First-principles data

| Crystal | Space group | Case | Method | Remark | Result | measured |
|---|---|---|---|---|---|---|
| GaAlSe<sub>3</sub> | R3c | - | HSE06 hybrid DFT | - | calculated minimum vertical band gap 1.184 eV | - |
| HfPd<sub>5</sub>Al | P4/mmm | point defect Au<sub>Pd</sub> (12-fold site), 1-in-20 replacement | r2SCAN meta-GGA | - | substitutional energy 0.34 eV | - |
| MgGa<sub>2</sub>GeN<sub>4</sub> | I-42m | - | DFT (PBEsol) | - | lowest zone-center optical phonon frequency (negative if imaginary) 200.9 cm⁻¹ | - |
| In<sub>4</sub>Al<sub>3</sub>P<sub>7</sub> | R3m | point defect V<sub>In</sub>[0] (site 4 of 4), 42 atoms/cell | DFT-LDA | - | maximum local spin moment 0.669 μB | - |
| spinel ZnGa2O4 | Fd-3m | Ti substituting for Zn, 25% Ti | r2SCAN meta-GGA | - | a-axis length 8.381 angstrom; avg. dopant–NN distance (4 neighbors) 2.025 angstrom; relative variation of the volume per atom 1.927 % | - |
| PdZn<sub>3</sub>(100) slab | I4/mmm | slab thickness = 9.4 Å | HSE06 hybrid DFT | - | work function φ 4.28 eV | - |
| BaCa<sub>2</sub>ZnSe<sub>4</sub> | Cmcm | point defect V<sub>Se</sub>[0] (next to 4 Ca), 32 atoms/cell | r2SCAN meta-GGA | - | average outward displacement of the defect's nearest neighbors 0.126 angstrom; largest displacement of a host atom 0.254 angstrom | - |
| Rb<sub>2</sub>Sb<sub>2</sub>SSe<sub>3</sub> | P1 | point defect As<sub>Se</sub> (site 1 of 3), 1-in-12 replacement | r²SCAN+rVV10 | doubtful: it includes the strain energy of another functional's geometry | substitutional energy 1.88 eV | - |
| MnGa | R-3m | point defect Fe<sub>Mn</sub> (site 1 of 3), 1-in-13 replacement | r²SCAN+rVV10 | - | D(E) averaged from about 0.4 eV below to about 0.4 eV above E<sub>F</sub> 0.597 states/eV per atom; degree of spin polarisation around E<sub>F</sub> -44.69 %; total spin magnetic moment of the cell 40.8 μB; maximum local spin moment 3.479 μB | - |
| NaSe<sub>2</sub> | I-42d | point defect Bi<sub>Se</sub> (4-fold site), 1-in-32 replacement | vdW-DF-cx | doubtful: it includes the strain energy of another functional's geometry | substitutional energy 0.90 eV | - |
| Cs<sub>2</sub>AlF<sub>5</sub> | P4/mmm | - | DFT (PBEsol) | - | bulk elastic modulus 28 GPa | - |
| Sr<sub>5</sub>Au<sub>2</sub>Ag | Fmmm | point defect In<sub>Au</sub> (site 2 of 2), 1-in-8 replacement | r2SCAN meta-GGA | - | D(E) averaged from about 0.4 eV below to about 0.4 eV above E<sub>F</sub> 0.692 states/eV per atom | - |
| CaRu<sub>2</sub>Zn<sub>2</sub>B | P4/mmm | point defect Au<sub>Ru</sub>, 1-in-8 replacement | r²SCAN+rVV10 | - | D(E) averaged from about 0.4 eV below to about 0.4 eV above E<sub>F</sub> 0.466 states/eV per atom | - |
| Sn2TiO4 | P42/mbc | Ag substituting for Sn, 1 in 8 | HSE06 hybrid DFT | - | calculated largest E<sub>g</sub> near the Fermi energy 1.584 eV; calculated energy of the lowest unoccupied state relative to the highest occupied state 0.000 eV | Sn2TiO4 (P42/mbc): optical gap 1.5 eV (roughly, the onset of the photovoltage, at an unstated temperature, by surface photovoltage spectroscopy, on a powder) |
| δ-Pd<sub>2</sub>Al<sub>3</sub> | - | - | DFT (PBEsol) | - | D(E) averaged from about 0.4 eV below to about 0.4 eV above E<sub>F</sub> 0.243 states/eV per atom | - |
| Ba2PtAuAl4 | Amm2 | - | DFT (PBEsol) | - | D(E) averaged from about 0.2 eV below to about 0.2 eV above E<sub>F</sub> 0.546 states/eV per atom; G<sub>H</sub> 29.87 GPa; modulus of elasticity (Hill average) 76.23 GPa; VRH Poisson's ratio 0.276; longitudinal acoustic velocity (polycrystalline average) 3.805 km s⁻¹; polycrystalline shear wave velocity 2.115 km s⁻¹ | - |